According to r2SCAN+D4, B1 cadmium sulfide has a cell volume per atom of 20.1 Å³/atom. As measured, CdS (F-43m) has a volume of 24.81 Å³/atom (diffraction).
At the PBEsol+U level, B4 zinc oxide (+1.6% equibiaxial strain in (0001)) shows a directionally averaged hole effective mass (harmonic mean) of 0.485 m0. Experimentally, unstrained ZnO (wurtzite, P63mc) has a hole mass of 0.58 m_e.
According to EAM (force field), beta′-MgAg (remark: without LO-TO splitting) has an ω_max(Γ) of 236 1/cm.
At the GGA-PBEsol level, WSi2Ru (Fm-3m) shows a heat of formation of -0.23 eV atom⁻¹.
At the GGA-PBEsol level, sodium lanthanum sulfide (R-3m) shows a crystallographic density Dx of 3.790 g/cm^3, a mean distance to the closest neighbouring atom of 2.890 Å, an a-axis lattice constant of 4.184 Å, a lattice parameter c of 19.59 Å and an average of the 6 shortest interatomic distances from the La site of 2.863 Å.
According to PET-OMAD-S (machine-learned potential), ordered SrMo0.5W0.5O4 (I-4) has a bulk modulus B0 of 69 GPa.
At the GGA-PBE level, RhPtAl2 (P4/mmm) shows an electronic DOS in a window of about ±0.2 eV centered on the Fermi energy of 0.416 states/eV per atom and a Fermi velocity averaged over the Fermi surface of 5.755 10⁵ m/s.
According to optB88-vdW, SrAlSi (P-6m2) has a cell volume per atom of 25.1 Å³/atom.
According to SCAN, Ta2CSi (Pmm2) has a cell volume per atom of 14.2 Å³/atom.
At the PET-OMAD-S (machine-learned potential) level, Li2ZnGe (F-43m) shows a polycrystalline longitudinal sound velocity of 4.583 km s⁻¹, a polycrystalline transverse sound velocity of 2.688 km s⁻¹ and a θD from the mean sound velocity of 368.1 K.
At the WC level, ZnGa2 (Fm-3m) shows an electronic DOS in a window of about ±0.2 eV centered on the Fermi energy of 0.333 states/eV per atom.
At the r²SCAN level, zinc-blende aluminum phosphide shows a cell volume per atom of 20.5 Å³/atom.
According to GGA-PBEsol, gallium (Cmce) (P = 5 GPa) has a min. optical phonon freq. at Γ (imag. as negative) of 78.48 1/cm, an e-ph coupling constant of 0.341 and a mean free path le of conduction electrons at 300 K of 16.36 nm. In the lab, Ga (Cmce) at ambient pressure shows an electron–phonon coupling constant of 0.4 (by McMillan's formula, from Tc and Debye temperature, mu* = 0.1).
At the GW (G0W0 from PBE) level, KBiS2 (R-3m) shows a calculated smallest direct gap of 2.520 eV. Measurements on KBiS2 (alloy, Fm-3m) find a band gap of 1.23 eV (diffuse reflectance).
At the GGA-PBEsol level, rock-salt indium monoselenide shows a bulk modulus B0 of 60 GPa. Experiment gives InSe (Fm-3m) a bulk modulus of 51.2 GPa (rock-salt, high-pressure phase, extrapolated to zero pressure, powder XRD).
At the GGA-PBEsol level, CuAl2-type Ta2Ni (I4/mcm) shows a crystallographic density Dx of 15.30 g/cm^3, a mean distance to the closest neighbouring atom of 2.543 Å, an a-axis lattice constant of 6.161 Å, a lattice parameter c of 4.810 Å and an average of the 10 shortest interatomic distances from the Ni site of 2.571 Å. When it is measured, a = 6.197, c = 4.86 Å (diffraction).
According to GGA-PBEsol, cubic sodium sulfide (-2% equibiaxial strain in (001)) has a crystallographic density Dx of 1.944 g/cm^3, a mean distance to the closest neighbouring atom of 2.788 Å, a shortest S–neighbor distance in the first coordination shell of 2.788 Å, a distance from S to its farthest first-shell neighbor of 2.788 Å and a lattice strain Δd/d0 of the (001) planes of 1.250 %. Experiment gives unstrained Na2S (cubic, Fm-3m) a density of 1.856 g/cm³ (287 K).
According to HSE, SnSi3 (P3m1) (+2% biaxial strain in the (0001) plane, other dimensions held) has a calculated E_gap of 0.52 eV.
According to GGA-PBEsol, Ca3CdHg2 (P-3m1) has a bulk modulus B0 of 40 GPa.
According to GGA-PBE, sylvite (potassium chloride) has a cell volume per atom of 32.2 Å³/atom. When it is measured, the volume is 31.08 Å³/atom (298 K, diffraction).
At the PET-OMAD-S (machine-learned potential) level, NaSnN (P63mc) shows a bulk modulus B0 of 56 GPa.
According to GGA-PBE, MnP-type NiSi (Pnma) has a calculated E_gap of 0.00 eV. In the lab, it shows a band gap of 0 eV (a metal, no gap).
According to GGA-PBEsol, beryllium (P6_3/mmc) (-2.4% strain applied along the [0001] axis) has a cell volume per atom of 7.7 Å³/atom. When unstrained Be (P63/mmc) is measured, the volume is 8.11 Å³/atom (diffraction).
According to PET-OMAD-S (machine-learned potential), Ca2Bi (I4/mmm) has a heat of formation of -0.81 eV atom⁻¹.
At the optB88-vdW level, CsCl-type LuMg shows an electronic DOS in a window of about ±0.2 eV centered on the Fermi energy of 1.175 states/eV per atom and a Fermi velocity averaged over the Fermi surface of 3.511 10⁵ m/s.
At the GGA-PBEsol level, bismuth oxysulfide (P-3m1) (remark: without LO-TO splitting) shows an ω_max(Γ) of 376 1/cm.
According to LDA, HfTaCN (P4/mmm) (on the lattice of TiTaCN) has a calculated E_gap of 0.00 eV.
According to GGA-PBEsol, Hf2ZrCN2 (P-3m1) (remark: without LO-TO splitting) has an ω_max(Γ) of 623 1/cm.
According to GGA-PBE, fcc silver (+1.5% equibiaxial strain in (001)) has an electronic DOS in a window of about ±0.2 eV centered on the Fermi energy of 0.277 states/eV per atom, a Fermi velocity averaged over the Fermi surface of 13.90 10⁵ m/s, a free-carrier plasma energy averaged over all directions of 8.941 eV, an ab-plane unscreened plasma frequency of 8.946 eV, an intraband plasma frequency ωp (E ∥ c) of 8.931 eV and a (ρλ)_avg over directions of 8.726 10⁻¹⁶ Ω m². Experimentally, unstrained Ag (Fm-3m) has a plasma energy of 9.2 eV (optical constants), a plasma energy of 9.2 eV (Drude plasma energy) and a plasma energy of 9 eV (approximate, Drude plasma energy).
At the PET-OMAD-S (machine-learned potential) level, CdZn2O3 (I-4m2) shows a bulk modulus B0 of 129 GPa.
At the PW91 level, ZB indium phosphide (P = 3 GPa) shows an electron effective mass m* of 0.06 m0. In the lab, InP (F-43m) at ambient pressure shows an electron mass of 0.077 m_e (conductivity).
According to GGA-PBEsol, antifluorite lithium sulfide (Fm-3m) has a cell volume per atom of 15.1 Å³/atom. Experiment gives Li2S (Fm-3m) a volume of 15.62 Å³/atom (diffraction).